Simulation summary

BaNiS3 (space group P63/mmc) / DFT (LDA) / density of states within about 0.2 eV of the Fermi energy: 0.262 states/eV per atom
TiGa2 (space group #65), +1.2% uniaxial deformation along [010] / DFT (PBEsol) / density of states within about 0.2 eV of the Fermi energy: 0.419 states/eV per atom / strain energy per atom: 0.925 meV per atom / σ (uniaxial, tension positive): 2.002 GPa
RhCu2Al4 (space group #65) / optB86b-vdW / density of states within about 0.2 eV of the Fermi energy: 0.244 states/eV per atom
Ti4Al3 (space group P6/mmm) / vdW-DF-C09 / density of states within about 0.2 eV of the Fermi energy: 0.585 states/eV per atom
B1 TbTe, (110) biaxial strain, ε = +2% / DFT (PBEsol) (remark: doubtful: the cells may be in different spin or electronic states, so their differences needn't come from the stated change) / density of states within about 0.2 eV of the Fermi energy: 3.973 states/eV per atom / ⟨vF⟩: 0.795 10⁵ m/s / spin polarisation in the vicinity of the Fermi level: -89.90 % / largest single-site spin moment (m_max): 5.498 μB / strain energy per atom: -2.766 meV per atom
Ti3WRu3Co (space group #99) / DFT (PBEsol) / density of states within about 0.2 eV of the Fermi energy: 0.610 states/eV per atom / spin polarisation in the vicinity of the Fermi level: -9.98 % / largest single-site spin moment (m_max): 1.269 μB / magnetocrystalline anisotropy energy (MAE, easy axis positive): 0.051 meV per atom / MCA energy density (+ easy axis, − easy plane): 0.587 MJ/m³ / M_orb for the most magnetic atomic species: 0.081 μB
BaRu2SnO6 (space group #123) / TASK / density of states within about 0.2 eV of the Fermi energy: 0.260 states/eV per atom / spin polarisation in the vicinity of the Fermi level: -42.21 % / largest single-site spin moment (m_max): 1.686 μB
TiPdNi4 (space group F-43m) / hybrid DFT (HSE06) / density of states within about 0.2 eV of the Fermi energy: 0.403 states/eV per atom
Hf3Al (space group Pm-3n) / r2SCAN+SOC / density of states within about 0.2 eV of the Fermi energy: 0.902 states/eV per atom
NpCo2 (space group #227) / DFT (LDA) / density of states within about 0.2 eV of the Fermi energy: 1.951 states/eV per atom / spin polarisation in the vicinity of the Fermi level: 43.67 % / largest single-site spin moment (m_max): 1.747 μB [experimental value: ordered moment 0.5 μB (powder, for Np, 5 K, polarized neutron diffraction at 60 kOe)]
BaNiGe2 (space group #63) / SOGGA / density of states within about 0.2 eV of the Fermi energy: 0.640 states/eV per atom
V3Fe4 (space group #139) / DFT (PBEsol) (remark: doubtful) / density of states within about 0.2 eV of the Fermi energy: 0.603 states/eV per atom / spin polarisation in the vicinity of the Fermi level: 4.23 % / largest single-site spin moment (m_max): 2.027 μB
Zr2Sn (space group #194) / DFT (PBEsol) (remark: doubtful) / density of states within about 0.2 eV of the Fermi energy: 0.393 states/eV per atom
Au3Cu2 (space group #164) / HSEsol / density of states within about 0.2 eV of the Fermi energy: 0.235 states/eV per atom
BaEuCu2Se2F2 (space group #99) / DFT (PBEsol) / density of states within about 0.2 eV of the Fermi energy: 0.970 states/eV per atom / spin polarisation in the vicinity of the Fermi level: 99.00 % / largest single-site spin moment (m_max): 6.624 μB
HgGe2SnTe4 (space group #65) / DFT (PBEsol) / density of states within about 0.2 eV of the Fermi energy: 0.345 states/eV per atom
Ni8Zn (space group #139) / DFT (PBEsol) / density of states within about 0.2 eV of the Fermi energy: 1.553 states/eV per atom / spin polarisation in the vicinity of the Fermi level: -69.19 % / Voigt–Reuss–Hill shear modulus: 96.95 GPa / Hill-averaged Young's modulus: 253.1 GPa / second-order elastic constant C11: 373.8 GPa / second-order elastic constant C12: 97.56 GPa
VTaCTe2 (space group #156), same cell size and shape as VTaCSe2 / r2SCAN+rVV10 / density of states within about 0.2 eV of the Fermi energy: 0.340 states/eV per atom
Ta5WFe4 (space group #123), at 3 GPa / DFT (r2SCAN) / density of states within about 0.2 eV of the Fermi energy: 0.670 states/eV per atom / spin polarisation in the vicinity of the Fermi level: 30.49 % / largest single-site spin moment (m_max): 1.647 μB
Cr5Si (space group #164) / DFT (r2SCAN) / density of states within about 0.2 eV of the Fermi energy: 0.749 states/eV per atom
LaNiBi2 (space group P4/nmm) / DFT (r2SCAN) / density of states within about 0.2 eV of the Fermi energy: 0.651 states/eV per atom
V2W2Mo3 (space group #12) / DFT (PBEsol) / density of states within about 0.2 eV of the Fermi energy: 0.502 states/eV per atom
ScTa4Fe5 (space group #123) / MS-B86bl / density of states within about 0.2 eV of the Fermi energy: 0.542 states/eV per atom / spin polarisation in the vicinity of the Fermi level: 57.50 % / largest single-site spin moment (m_max): 1.404 μB
Ni2Ge (space group #189) / DFT (r2SCAN) / density of states within about 0.2 eV of the Fermi energy: 0.312 states/eV per atom / total energy with respect to the Pnma structure: 3.10 meV per atom